{"compound": "tetragonal Hf2 Nb1 Sb1", "space_group": "P4/mmm, tetragonal", "method": "DFT-PBEsol", "calculated bandgap energy [eV]": 0.0}
{"compound": "trigonal ordered Zr0.5Ti0.5", "space_group": "P-3m1, trigonal", "system": "(4,4) superlattice", "method": "HSE12", "calculated bandgap energy [eV]": 0.0}
{"compound": "tetragonal gallium mononitride (GaN)", "space_group": "P42/mnm, tetragonal", "method": "DFT-HSE06", "calculated bandgap energy [eV]": 3.2, "measured": "GaN (phase not stated): band gap 3.5 eV (300 K, direct, approximate)"}
{"compound": "AcCuTeO6", "space_group": "P312", "method": "r2SCANh", "calculated bandgap energy [eV]": 2.2}
{"compound": "LaCo2Sn2B", "space_group": "P4/mmm", "method": "PBEsol+DMFT", "calculated bandgap energy [eV]": 0.0}
{"compound": "BSe", "space_group": "R-3m", "system": "+1.6% biaxial strain in the (0001) plane, other dimensions held", "method": "HSE06+D3(BJ)", "remark": "doubtful: a control may not isolate what it is meant to, or may not be quite as described", "calculated bandgap energy [eV]": 2.4}
{"compound": "TiSi2C3", "space_group": "P3m1", "method": "DFT (LDA)", "calculated bandgap energy [eV]": 1.2}
{"compound": "tetragonal Nb1 O6 Sr2 Ti1", "space_group": "I4/m, tetragonal", "system": "under uniaxial strain of +3% in the [110] direction, other dimensions fixed", "method": "DFT-HSE06", "calculated bandgap energy [eV]": 0.0}
{"compound": "monoclinic ordered Sn0.125Si0.875", "space_group": "Cm, monoclinic", "system": "(001)-plane biaxial strain: +1.6%, cell clamped out of plane", "method": "DFT-HSE06", "calculated bandgap energy [eV]": 0.8}
{"compound": "trigonal Al1 In2 N3", "space_group": "P-3m1, trigonal", "method": "PBEsol+D3", "calculated bandgap energy [eV]": 1.1}
{"compound": "orthorhombic Ag1 Ba1 S1 Se2 Y1", "space_group": "Cmcm, orthorhombic", "method": "DFT-HSE06", "calculated bandgap energy [eV]": 2.1}
{"compound": "hexagonal Al4 C4 Si1", "space_group": "P63mc, hexagonal", "system": "-0.75% (0001) biaxial strain", "method": "TASK", "calculated bandgap energy [eV]": 1.8, "measured": "unstrained Al4 C4 Si1 (hexagonal wurtzite-type Al4 C4 Si1, P63mc): band gap 2.5 eV (phase modulated spectroscopic ellipsometry)"}